Calculations on CuPd6Nb in Amm2 with r2SCAN yield a longest distance from Pd to its first shell of neighbours of 2.866 Å. With mBEEF, we obtain for CoSc2As in Amm2 (+1.2% equibiaxial strain in (010)) a density of states within about 0.2 eV of the Fermi level of 0.560 states/eV per atom and a mean Fermi velocity of 2.043 10⁵ m/s. Calculations on La3Pt7Pd2 in R-3m with HSE06 yield a formation energy of -1.07 eV/atom. With SCAN+rVV10, we obtain for Ag3PS4 in I-42m (-2% equibiaxial strain in (001)) an energy relative to the unstrained cell of 2.222 meV/atom and a mean in-plane stress, positive in tension of -0.816 GPa. Calculations on Mg3Hg4Se2Te5 in R3m (-0.8% uniaxial strain along [0001]) with PBEsol yield an energy relative to the unstrained cell of 0.317 meV/atom and a uniaxial stress, positive in tension of -0.387 GPa. Calculations on Al4CoPt2Cu in Cmmm with LAK (remark: doubtful: it includes the strain energy of another functional's geometry) yield a formation energy of -0.62 eV/atom. Calculations on AlO in P41212 (lattice parameters set to GaO values) with MACE-MPA-0+D3(BJ) (machine-learned potential) yield an elastic constant C44 of 49.38 GPa, a Poisson's ratio (Hill average) of 0.296, a longitudinal speed of sound in a polycrystal of 7.755 km/s, a transverse speed of sound in a polycrystal of 4.176 km/s and an elastic Debye temperature of 550.5 K. With MACE-MPA-0 (machine-learned potential), we obtain for Rh8HfCd3 in P3m1 (remark: without LO-TO splitting) a highest zone-center phonon frequency of 277 cm-1. Calculations on ReRh3As4 in Pm (-1% equibiaxial strain in (001)) with r2SCAN yield a density of states within about 0.2 eV of the Fermi level of 0.482 states/eV per atom, an energy relative to the unstrained cell of 2.551 meV/atom and a mean in-plane stress, positive in tension of -2.736 GPa. Calculations on tetragonal BaTiO3 in P4mm with WC (remark: doubtful: it includes the strain energy of another functional's geometry) yield a formation energy of -3.24 eV/atom. In experiments on BaTiO3 (P4mm), the formation enthalpy is -1659.8 kJ/mol, or -3.4405 eV/atom (298 K). Calculations on HgCd4S4Te in Cm (+0.8% equibiaxial strain in (001)) with r2SCAN yield an energy relative to the unstrained cell of 0.535 meV/atom and a mean in-plane stress, positive in tension of 0.463 GPa. Calculations on La3SrTe4 in Cmmm with PET-MAD-S 1.6 (machine-learned potential) yield a lowest optical phonon at the zone centre (negative if imaginary) of -78.46 cm⁻¹. Calculations on ZrTe2 in R-3m with vdW-DF3-opt1 (remark: doubtful: it includes the strain energy of another functional's geometry) yield a formation energy of -0.90 eV/atom. As measured, ZrTe2 (P-3m1) has a formation enthalpy of -294.1 kJ/mol (powder, 298.15 K, fluorine combustion calorimetry). With HSE06, we obtain for HgCd4Se5 in I-4 a formation energy of -0.66 eV/atom. With LDA (VWN), we obtain for Bi2O2Se in I4/mmm ([001]–[100] shear strain: +1.5%) (remark: doubtful) a hole mass (harmonic mean over directions) of 0.466 m_e. Experimentally, unstrained Bi2O2Se (I4/mmm) has a hole mass of 0.3 m_e (single crystal, transverse, ARPES). With WC, we obtain for Nb2VMn3 in P63/mmc (spins parallel) a density of states within about 0.4 eV of the Fermi level of 1.333 states/eV per atom and a spin polarisation near the Fermi level of 12.44 %. With PBEsol, we obtain for CuAgHgSnTe4 in I-4 a formation energy of -0.09 eV/atom. With PET-OMat-S (machine-learned potential), we obtain for Ni3Sb in I4/mmm a lowest optical phonon at the zone centre (negative if imaginary) of 137.9 cm⁻¹. With HSE06, we obtain for Al3Cu in P63/mmc a density of states within about 0.2 eV of the Fermi level of 0.370 states/eV per atom. Calculations on LuY3La2O9 in P3m1 (+1.6% equibiaxial strain in (10-10)) with SevenNet-l3i5 (machine-learned potential) yield a volume of 14.8 Å³/atom. Calculations on cubic perovskite TaKO3 with LDA (VWN) yield a mean electron effective mass of 0.38 m_e. Experiment gives it an electron mass of 0.8 m_e (perovskite, density-of-states, Seebeck coefficient). Calculations on ZrHfN2 in C2/m (-0.5% equibiaxial strain in (001)) with r2SCAN yield a volume of 11.7 Å³/atom. With r2SCAN, we obtain for calcium ferrite-type CaAl2O4 in Pnma (+3% biaxial strain in the (001) plane, other dimensions held) a mean in-plane stress, positive in tension of 12.58 GPa. With revTPSS, we obtain for BiSnIn in Pnma a density of states within about 0.4 eV of the Fermi level of 0.535 states/eV per atom.